formula, space group, system, method, remark, work function φ [eV], measured
delafossite PtCoO2, -, "(11-20) surface, 4.3 Å thick film", rev-vdW-DF2, -, 4.99, -
PdAl2, -, "(111)-cut slab, ≈14 Å thick, Al → Cd substitution at the outermost Al sites", rev-vdW-DF2, -, 3.89, -
InBi, -, "(100) film, about 10 Å thick, with P for the outermost Bi", DFT (LDA), -, 4.54, -
ordered Hf0.5Ti0.5GeSi, "C2, #5", "(100) surface, 6.6 Å thick film", DFT (PBE), -, 4.14, -
TiGeSi, C2/c, "(001) surface, 8.6 Å film", DFT (r2SCAN), -, 3.83, -
Ta2NbN3, "Ima2, #46", "(010) surface, 13.4 Å thick film", DFT (PBE), -, 4.55, -
3R graphite (C), -, "2D slab, number of layers: 3", rev-vdW-DF2, -, 4.45, "C (graphene, P63/mmc): work function = 4.6 eV (monolayer)"
Co9Cu, "Amm2, #38", "(010) surface, 18.8 Å thick film", DFT (PBE), -, 4.46, -
ScHfCo2, "Fm-3m, #225", "(110) surface, 8.9 Å thick film", BLYP, -, 3.10, -
t-Te, -, "(0001) surface, 8.0 Å thick film", DFT (PBEsol), -, 4.95, "Te (hexagonal, P3121): work function = 4.95 eV"
W2Mo, "P-3m1, #164", "(10-10) surface, 15.4 Å thick film", DFT (PBEsol), -, 4.40, -
Ag2NiSn, -, "(100)-cut slab, ~9 Å thick, indexed on the ordered crystal's axes, outermost Ni replaced by Cu", DFT (PBEsol), -, 4.70, -
Pt2GeSi, P21/m, "(010) surface, 3.7 Å film", DFT (PBE), -, 4.90, -
ordered Si1.5Ge0.5C, "I-4m2, #119", "(100) surface, 4.9 Å thick film", DFT (PBE), -, 5.03, -
PbSiGe2, P3m1, "(11-20) surface, 8.5 Å film", DFT (PBE), -, 4.15, -
BaCuCoAs2, "I-4m2, #119", "(100) surface, 4.1 Å thick film", DFT (PBE), -, 4.27, -
2H-WSSe, -, "2D slab, number of layers: 4", vdW-DF-cx, doubtful, 3.42, -
hexagonal PtPb, -, "(11-20) surface, 4.3 Å thick film", DFT (PBEsol), -, 4.22, -
ordered WSi1.5Ge0.5, "Amm2, #38", "(010) surface, 4.6 Å thick film", DFT (PBEsol), -, 4.67, -
Cu3Pt, Pm-3m, "(111) surface, 8.5 Å film", DFT (PBE), "doubtful: the k-mesh, or the interpolation on it, may be too coarse", 4.97, -
FeB-type TiSi, "Pnma, #62", "(010) surface, 7.3 Å thick film", PW91, -, 3.73, -
TiNI, -, "S substituting for N in a sheet, 1 in 8", DFT (LDA), doubtful, 5.06, -
Fe, "Fm-3m, #225", "(111) surface, 17.7 Å thick film", DFT (PBE), doubtful, 5.16, Fe (Im-3m): work function = 4.81 eV ((111) face)
IrPtO4, "P-42_1m, #113", "(100) surface, 6.9 Å thick film", DFT (PBEsol), -, 6.80, -